DFT results

In the lab, Cr3B4 (Immm) shows a = 2.949, b = 2.992 Å (powder, X-ray diffraction, on the paper's own axes). At the PBE level, orthorhombic Cr3B4 (Immm) shows a unit-cell edge length a of 2.938 Å and a lattice constant c of 13.015 Å.
When Mo2Zr (Fd-3m) is measured, the shear modulus is 66.1 GPa (C15 Laves, polycrystal, corrected for porosity, sample contains 5% Mo, pulse-echo ultrasound). According to SCAN, C15 Mo2Zr has a G (polycrystalline average) of 57.4 GPa, a polycrystalline Young's modulus E of 157 GPa, an isotropic Poisson's ratio of 0.369, an elastic modulus C11 of 262 GPa, an elastic modulus C12 of 168 GPa and an elastic modulus C13 of 168 GPa.
At the B3LYP level, orthorhombic Nb2K4S11 (Pca21) shows a calculated band gap of 2.74 eV.
According to BEEF-vdW, rhombohedral thallium arsenic selenide (Tl3AsSe3) (R3m) has an incompressibility of 11 GPa.
In the lab, LiI (Fm-3m) shows a shear modulus of 10.89 GPa (NaCl structure, polycrystal, 298 K, Voigt-Reuss-Hill average of single-crystal constants, from single-crystal elastic constants), a Young's modulus of 27.45 GPa (NaCl structure, polycrystal, 298 K, Voigt-Reuss-Hill average of single-crystal constants, from single-crystal elastic constants), a Poisson's ratio of 0.262 (NaCl structure, polycrystal, 298 K, Voigt-Reuss-Hill average of single-crystal constants, from single-crystal elastic constants), a C11 of 28.5 GPa (rock salt, single crystal) and a C12 of 14.21 GPa (NaCl type, single crystal, 295 K). According to r²SCAN, LiI (Fm-3m) has a G (polycrystalline average) of 12.8 GPa, a polycrystalline Young's modulus E of 31.6 GPa, an isotropic Poisson's ratio of 0.238, an elastic modulus C11 of 34.5 GPa, an elastic modulus C12 of 12.9 GPa and an elastic modulus C13 of 12.9 GPa.
As measured, TlSbS2 (P-1) has a = 6.123, b = 6.293, c = 11.838 Å (on the paper's own axes). According to LAK, triclinic thallium antimony disulfide (remark: it relaxed far from the starting structure) has a unit-cell edge length a of 6.386 Å, a unit cell dimension b of 6.995 Å, a lattice constant c of 12.243 Å, an α of 104.37 °, an angle β between lattice vectors a and c of 96.01 ° and a lattice angle γ of 108.22 °.
In experiments on Y2C (R-3m), the volume is 22.71 Å³/atom (diffraction). At the r²SCAN level, anti-CdCl2-type yttrium hypocarbide shows a V/N of 23.2 Å³/atom.
Measurements on CdTe (F-43m) find a band gap of 1.5 eV (zinc blende). At the an optimally tuned hybrid with spin-orbit coupling level, cadmium(II) telluride (CdTe) (r2SCAN+rVV10 optimized structure) shows a calculated band gap of 1.61 eV.
Measurements on BiSeI (Pnma) find a smallest direct gap of 1.39 eV (film, room-temperature photoluminescence peak). At the B3LYP level, BiSeI (Pnma) (on the r2SCAN+rVV10 structure) (remark: it relaxed far from the starting structure) shows a calculated minimum direct energy gap of 2.56 eV.
As measured, NdPO4 (P21/c) has a static permittivity of 10.3 (ceramic, microwave frequency). According to PBE, monoclinic neodymium orthophosphate has an ε(0) of 12.1.
According to PBE+U, trigonal chromium heminitride (Cr2N) (P-31m) (remark: in its own antiferromagnetic order) has a net spin moment of 0.00 μB/atom.
Experimentally, TiB (Pnma) has a = 6.12, b = 3.06, c = 4.56 Å (diffraction, on the paper's own axes). According to PBE, TiB (Pnma) has a unit-cell edge length a of 6.112 Å, a unit cell dimension b of 3.053 Å and a lattice constant c of 4.567 Å.
According to RPA, Fe2CoGa (F-43m) (on the r2SCAN structure) (remark: from ferromagnetic hcp Co) has an E_form of -0.20 eV atom⁻¹.
Experiment gives Na2SiO3 (Cmc21) a = 10.43, b = 6.02, c = 4.81 Å (diffraction, on the paper's own axes). At the r²SCAN level, orthorhombic disodium metasilicate (Na2SiO3) (Cmc21) shows a unit-cell edge length a of 10.502 Å, a unit cell dimension b of 6.057 Å and a lattice constant c of 4.782 Å.
In the lab, FeCr2O4 (Fd-3m) shows a saturation moment per atom of 0.11 μB (spinel). At the AM05 level, chromite (FeCr2O4) shows a net spin moment of 0.14 μB/atom.
Measurements on RhCeAs (Pnma) find a volume of 19.92 Å³/atom (diffraction). According to rVV10, orthorhombic RhCeAs (Pnma) has a V/N of 20.9 Å³/atom.